Sn2Si5Ge7 (I-4m2), Sb incorporated on the Ge sublattice (site 1 of 4), 1 out of 14 | AM05 | substitution energy: 0.86 eV
RbCN5O2 (P1), Ba incorporated on the Rb sublattice, 1 out of 4 | r²SCAN50 | calculated gap between filled and empty levels: 4.374 eV | net spin moment of the cell: 1 μB | largest spin moment on one atom: 0.306 μB
Ca2ZnNSb (P4/mmm) | r²SCAN | volume: 20.2 Å³ per atom
ScRh6Ga5 (C2/m), Zn incorporated on the Ga sublattice (site 3 of 3), 1 out of 15 | HSE | density of states within about 0.4 eV of the Fermi level: 0.199 states/eV per atom
CdI2-type SiS2 (P-3m1) | GGA-PBEsol | mean electron effective mass: 0.37 electron masses
MgHg4SeTe4(100) surface (Imm2), slab thickness = 6.8 Å | PET-MAD-S 1.6 (machine-learned potential) | surface energy: 0.25 J/m²
Cs2BaThS4 (P2/m), neutral S-on-Th antisite, 32-atom cell, from the pure elements | r²SCAN | formation energy: 9.36 eV
B-Nb2O5 (C2/c) | r²SCAN | lattice constant a: 12.79 Å | lattice constant b: 4.893 Å | lattice constant c: 5.578 Å | β of the conventional cell: 104.6 ° [observed: a = 12.73 Å (crystal structure determination, on the paper's own axes)]
VNi(110) surface (P4/nmm), slab thickness = 10.4 Å | WC | density of states within about 0.2 eV of the Fermi level: 1.059 states/eV per atom
CoGe2 (C2/m), (100) surface, 10.8 Å film | GGA-PBEsol | surface energy: 1.25 J/m²
CoNi2Sn4 (C2/m), (110) surface, 11.3 Å film | r²SCAN | work function: 4.53 eV
Co2Ni(100) surface (I4/mmm), slab thickness = 3.7 Å | GGA-PBEsol | net magnetic moment: 1.43 μB per atom
TaNbCo8Al2 (P3m1), neutral Co-on-Al antisite defect (next to 3 Al, 12 Co and 1 Nb), supercell size: 36 atoms | r²SCAN | mean outward shift of the defect site's first shell of neighbours: -0.026 Å | largest shift of a host atom: 0.138 Å
MgHg2Te3 (P3m1), P incorporated on the Te sublattice (site 3 of 6), 1 out of 18 | GGA-PBEsol | calculated gap between filled and empty levels: 0.000 eV
Hf3Te2 (I4/mmm), Ir incorporated on the Hf sublattice (10-fold site), 1 out of 15 | r²SCAN+rVV10 | lattice constant a: 3.628 Å | lattice constant c: 18.52 Å | mean distance from the doped site to its 10 nearest neighbours: 3.014 Å | change in volume per atom: -1.488 %
Fe3Co4Pd3 (P3m1), Cu incorporated on the Pd sublattice (site 3 of 3), with 11.1% copper | GGA-PBEsol | density of states within about 0.4 eV of the Fermi level: 1.111 states/eV per atom | spin polarisation near the Fermi level: -56.26 % | largest spin moment on one atom: 2.624 μB